Simulation summary

| Compound | Symmetry | Case | Functional | Result | expt. |
|---|---|---|---|---|---|
| ordered Al2Ge1.75Si0.25O7 | P1 | - | HSE06 | calculated band-gap energy 5.75 eV | - |
| AgPt5Sc6 | Immm | - | r²SCAN | crystal density 10.40 g/cc; E_compound − E_competing phases 9 meV/atom; energy of cohesion 5.77 eV per atom; N(EF) 0.64 per eV per atom | - |
| Ni4AuAl3 | P4/mmm | (112) surface, no spin | r²SCAN | surface energy σ 1.68 J m⁻² | - |
| MgZn7O8 | P3m1 | start: HSE06 | GW (G0W0@HSE06) | calculated band-gap energy 3.82 eV | - |
| Ag7Ba8F8LiTe8 | I-4m2 | - | HSE06 | calculated band-gap energy 2.64 eV | - |
| BiScO3 | R3c | - | HSE06 | formation energy from the elements -2.39 eV per atom | - |
| Cu2GeS2Se | Cc | - | r²SCAN+rVV10 | crystal density 4.98 g/cc; E_compound − E_competing phases 2 meV/atom; energy of cohesion 3.91 eV per atom | - |
| Hg8Zn3CoTe12 | P1 | - | r²SCAN+rVV10 | formation energy from the elements -0.23 eV per atom | - |
| Cs4I5In | I4 | - | r²SCAN+rVV10 | magnetic moment 0.00 μB/atom | - |
| (010) AgGeP3Si surface | Cc | - | the study of adsorption in HSE06+D4 (starting from r²SCAN's structures) | HSE06-D4 Ead of O 0.03 eV; HSE06-D4 Ead of S -0.38 eV; difference in adsorption energies ΔE_ads(O) − ΔE_ads(S) from D4-corrected HSE06 0.41 eV | - |
| triclinic O3W | - | - | an optimally tuned hybrid (PBE-based) | tuned short-range Hartree–Fock exchange fraction 22.0 %; second central moment of the Wannier function used in the tuning procedure 1.12 Å² | - |
| Co24Fe7Pd | Pm-3m | - | r²SCAN | crystal density 8.86 g/cc; E_compound − E_competing phases 106 meV/atom; energy of cohesion 4.69 eV per atom; N(EF) 0.68 per eV per atom | - |
| CaIn2P2 | P6_3/mmc | - | r²SCAN+rVV10 | atomic volume 24.5 Å3/atom | volume = 24.39 Å³/atom (90 K, diffraction) |
| CFe2NdSi | Cmcm | - | r²SCAN | formation energy from the elements -0.35 eV per atom | - |
| N2ScZr | P4/mmm | - | r²SCAN | elongation of the equilibrium crystal shape 1.04; flatness of the crystal's equilibrium form 1; largest {hkl} Wulff area fraction 68 %; area-averaged γ of the equilibrium crystal shape (ECS) 1.516 J m⁻²; formation energy at a particle size of 5 nm -1.941 eV per atom; degree of sphericity of the equilibrium crystal habit 0.81 | - |
| La2Ir4ZnGe3 | P-4m2 | (112) surface | r²SCAN | WF 3.89 eV | - |